Computed values

Ca2SnSe4 (Pbam); r2SCAN+SOC (remark: doubtful: it includes the strain energy of another functional's geometry); formation energy -1.46 eV/atom
trigonal Ca2MgO3 (No. 164), (11-20) surface plane, 9.7 Å thick film; PBEsol; surface energy γ 1.54 J m-2
wadsleyite (dimagnesium silicate) (No. 74); MACE-MPA-0 (machine-learned potential); formation energy -2.91 eV/atom [lab value: formation enthalpy = -2147 kJ/mol (powder, 298 K, drop-solution calorimetry)]
VMnFeAl (F-43m), (110) surface, 6.0 Å film; r²SCAN (remark: doubtful); mean NN distance 2.459 angstrom; vertical distance between the film's topmost and bottommost nuclei 4.545 angstrom; min. internuclear distance 2.425 angstrom
Pd3Ni (P63/mmc), (0001) surface, 4.4 Å film; LDA; electronic density of states near the Fermi level (within about 0.2 eV) 1.899 states/eV per atom; DOS spin polarization near EF -70.69 %; largest local spin magnetic moment μ_spin 1.008 μB
cubic Hf2MoPd (No. 225), (110) surface plane, 4.6 Å thick film; LDA (remark: doubtful: it includes the strain energy of another functional's geometry); surface energy γ 2.16 J m-2
GeO2 (C2/m), (001) surface, 10.5 Å film; r²SCAN; E_vac − E_VBM 8.72 eV
Mo3ReS4Se4 (Pmm2), neutral Se vacancy (next to 3 Mo), 24-atom cell; vdW-DF-cx; electronic density of states near the Fermi level (within about 0.4 eV) 0.344 states/eV per atom
Co2Cu2In2BiSb (Pm); r2SCAN+rVV10; electronic density of states near the Fermi level (within about 0.4 eV) 0.529 states/eV per atom
CaIrInGa2Al (Pmma), (001) surface, 7.1 Å film; r²SCAN; WF 3.21 eV
Hf4ZnN2 (P21/m), neutral N interstitial, 28-atom cell; HISS; electronic density of states near the Fermi level (within about 0.4 eV) 0.202 states/eV per atom
rhombohedral Al2Au4CuMg (No. 166), (10-10) surface plane, 3.9 Å thick film; r²SCAN; WF 4.24 eV
monoclinic As2SSc6 (No. 12), (110) surface plane, 7.0 Å thick film; optPBE-vdW (remark: doubtful: it includes the strain energy of another functional's geometry); surface energy γ 1.45 J m-2
Sr2PdZn (R3m), neutral Zn interstitial, 28-atom cell, from the pure elements; vdW-DF2 (remark: doubtful: it includes the strain energy of another functional's geometry); E_f -0.55 eV
monoclinic AlGaP2 (No. 11), neutral gallium-on-aluminum antisite (Ga(Al)), vs. pure elements, 32 atoms/cell; BEEF-vdW (remark: doubtful: it includes the strain energy of another functional's geometry); E_f 0.15 eV
monoclinic Br4InOTa (No. 5); HSEsol+SOC; calculated energy band gap 1.45 eV
monoclinic Cu2F6La (No. 12), (110) surface plane, 7.4 Å thick film; r2SCAN+D4; largest local spin magnetic moment μ_spin 0.458 μB
trigonal Ag2InO4Sc (No. 164), (10-10) surface plane, 11.2 Å thick film; LDA (remark: doubtful: it includes the strain energy of another functional's geometry); surface energy γ 1.00 J m-2
monoclinic Au8Pd3 (No. 12); r²SCAN; cell parameter a 9.044 angstrom; unit-cell parameter b 4.100 angstrom; cell length c 10.28 angstrom
triclinic Cl2IRbSn (No. 2), (110) surface plane, 9.2 Å thick film; r²SCAN; E_vac − E_VBM 6.37 eV
rhombohedral Co4Ni3Pd8Pt (No. 160); PBEsol+DMFT; largest local d moment surviving at long times in the paramagnet 1.701 μB; largest instantaneous d-electron local moment 1.939 μB; QP mass enhancement 3.192
monoclinic CCoLa (No. 14); PBEsol; Debye temperature from elastic constants 327.2 K
rhombohedral BiFe2O6Sc (No. 146); PBEsol (remark: doubtful); formation energy -1.78 eV/atom
monoclinic lithium cobalt(II) phosphate (LiCoPO4) (No. 15); r2SCAN+rVV10; largest local spin magnetic moment μ_spin 2.651 μB [lab value: LiCoPO4 (Pnma): ordered moment = 3.54 μB (for Co, at a low temperature, by neutron diffraction, on a single crystal)]